* TiNbSi4 (P21/m), (010) surface, 3.6 Å film: r2SCAN+rVV10 computed band gap 0.00 eV
* hafnon (HfSiO₄): PBEsol static permittivity 11.8; vs experiment: static permittivity 9.71 (powder, LCR meter at 1 MHz)
* CuAu-ordered CuInSe₂, neutral In vacancy defect (VIn), supercell of 32 atoms: PBEsol mean outward shift of the defect site's first shell of neighbours -0.199 Å, largest shift of a host atom 0.202 Å
* Ni₂GeSi (Pmc2₁, No. 26), (010) slab, thickness t = 16.9 Å: PBEsol surface energy 2.25 J/m2
* alpha-MoO₃, atomically thin sheet, 2-layer: rev-vdW-DF2 mean distance to the nearest neighbour 1.769 Å, height between the outermost atoms 13.50 Å, mean spacing of the layers 7.195 Å
* GaAl₆As₇ (Cm, No. 8), Pb incorporated on the Al sublattice (PbAl) (site 5 of 6), 1 in every 18 substituted: r2SCAN (remark: doubtful) net spin moment of the cell 0.241 μB, largest spin moment on one atom 0.024 μB
* montroydite (HgO) (Pnma, No. 62), Cl incorporated on the O sublattice (ClO), 1 in every 16 substituted: PBE+D3(BJ) (remark: doubtful) substitution energy 1.03 eV
* BP (R3̄m, No. 166), (112̄0) slab, thickness t = 8.1 Å: SevenNet-l3i5 (machine-learned potential) surface energy 1.62 J/m2
* KO₃Cl phase II (R3m, No. 160): r2SCAN+D3(BJ) volume 15.6 Å³/atom; vs experiment: KO3Cl (P21/m): volume 17.05 Å³/atom (diffraction)
* TiSiC₂ (P3m1, No. 156), Ta incorporated on the Ti sublattice (TaTi) (site 1 of 2), 1 in every 8 substituted: PBE computed gap between filled and empty levels 0.000 eV
* Zn₃Ag₅ (Amm2, No. 38): PET-OMAD-S (machine-learned potential) (remark: doubtful: the cell and its end members may not have kept one structure) energy of mixing from Zn and Ag in the P63/mmc structure -61.51 meV/atom
* Zr4WC5 (R-3m), neutral H interstitial, 30-atom cell: PBEsol density of states within about 0.4 eV of the Fermi level 0.204 states/eV per atom
* CdFeBr₄ (C2/m, No. 12), atomically thin sheet, 1 monolayer: rVV10 density of states within about 0.2 eV of the Fermi level 0.577 states/eV per atom, spin polarisation near the Fermi level -100 %, largest spin moment on one atom 3.476 μB
* TiSnS₄ (C2/m, No. 12), atomically thin sheet, 1 monolayer: optB88-vdW work function 6.56 eV
* Lu₂S₃ (R3̄c, No. 167), (0001) slab, thickness t = 9.0 Å: r2SCAN mean distance to the nearest neighbour 2.623 Å, distance between the film's outermost nuclei 6.096 Å, shortest distance between two atoms 2.557 Å
* SrPdCdGa₂ (P4/nmm, No. 129), (110) slab, thickness t = 8.8 Å: PET-OMAD-S (machine-learned potential) surface energy 0.83 J/m2
* In₂PAs (Pmm2, No. 25): PBEsol computed gap between filled and empty levels 0.052 eV
* Sn₃SiGe₂C₆ (Cm, No. 8): PBEsol (remark: doubtful: it includes the strain energy of another functional's geometry) energy of mixing from SnSiC2 and SnGeC2 in the R3m structure -3.103 meV/atom
* zinc-blende HfN, B incorporated on the N sublattice (BN), 1 in every 16 substituted: MACE-MPA-0 (machine-learned potential) substitution energy 2.92 eV
* SrCdF4 (P4/mmm): PBEsol static permittivity 8.1
* Bi₃SbTe₆ (Cm, No. 8): LDA (remark: doubtful: the gap is so narrow that the bands may be crossed or inverted) computed band gap 0.09 eV
* TaV2NbO10 (Amm2): SCAN (remark: doubtful: it includes the strain energy of another functional's geometry) energy of formation -2.68 eV/atom
* YTaO4 (P21/c): PBEsol mean distance from Ta to its 6 nearest neighbours 1.998 Å
* PdNi₅ (P2/m, No. 10), (001) slab, thickness t = 6.1 Å: MACE-MPA-0 (machine-learned potential) surface energy 2.33 J/m2